Simulation summary

Compound	Space group	Theory	K0 [GPa]	lab value
rhombohedral Al2B5N6P	R3m, no. 160	PET-MAD-S 1.6 (machine-learned potential)	269	-
orthorhombic MoRh2Cu	Pmmm, no. 47	PET-OMat-S (machine-learned potential)	224	-
monoclinic Pb2CdS2Se	Cm, no. 8	SevenNet-l3i5 (machine-learned potential)	28	-
orthorhombic CuSiS3	Pmma, no. 51	rVV10	31	-
orthorhombic Au3SnBiSb	Cmcm, no. 63	MACE-MPA-0 (machine-learned potential)	65	-
BaWO4	I41/amd	PBEsol	58	BaWO4 (scheelite, I41/a): bulk modulus 52 GPa (300 K, powder x-ray diffraction under pressure)
orthorhombic SrPtH4	Immm, no. 71	PBEsol	44	-
tetragonal HgSnS2	P4/mmm, no. 123	rVV10	60	-
MoNi3	Pm-3n	PBEsol	253	-
trigonal Ba2CaSe3	P-3m1, no. 164	PET-OMAD-S (machine-learned potential)	42	-
CdHg2SSe2	Cmc21	PET-OMat-S (machine-learned potential)	45	-
NbVB2	Pmc21	PET-OMat-S (machine-learned potential)	260	-
Li4Al4SiGe3	P-43m	PET-OMAD-S (machine-learned potential)	59	-
orthorhombic In2TlAl2Sb5	Imm2, no. 44	PET-OMat-S (machine-learned potential)	40	-
triclinic MgZn5S2Se2Te2	P1, no. 1	PET-MAD-S 1.6 (machine-learned potential)	56	-
Al6P3AsSb2	P3m1	PET-MAD-S 1.6 (machine-learned potential)	68	-
Mg2LaHgP3	P63/mmc	PET-MAD-S 1.6 (machine-learned potential)	60	-
rhombohedral ZrTi2N3	R32, no. 155	MACE-MPA-0 (machine-learned potential)	252	-
TaV2Mn	Immm	PBEsol	227	-
TiMo3C2N2	P-3m1	MACE-MPA-0 (machine-learned potential)	337	-
rhombohedral InGa5As6	R3, no. 146	PBEsol	66	-
orthorhombic ordered GaP0.5As0.25Sb0.25	Pmm2, no. 25	PET-MAD-S 1.6 (machine-learned potential)	65	-
SrPtAs2	P2/m	PBEsol	65	-
hexagonal SrCuAg	P-6m2, no. 187	optB88-vdW	44	-